DFT results

According to DFT (r2SCAN), hexagonal ZnSe (space group P6₃mc, #186) (relaxed from P63mc polymorph 1) has a volume of 23 Å³/atom. Experiment gives ZnSe (F-43m) a volume of 22.76 Å³/atom (diffraction).
According to HSE06+D3(BJ), monoclinic C₁₂H₁₂S₄ (space group P2₁/c, #14) (under 4 GPa) has a volume of 8 Å³/atom. As measured, C12H12S4 (P21/c) at ambient pressure has a volume of 10.66 Å³/atom (296 K, diffraction).
According to PET-OMat-S (machine-learned potential), cubic Ba₂FePbO₆ (space group Fm3̄m, #225) (under 12 GPa) (remark: not the ground state) has a volume of 13 Å³/atom.
At the r²SCAN+D3(BJ) level, C5H4N2O2 (space group P21/m) (-1% uniaxial strain along [010]) shows a volume of 9 Å³/atom. In experiments on unstrained C5H4N2O2 (P21/m), the volume is 10.17 Å³/atom (293 K, diffraction).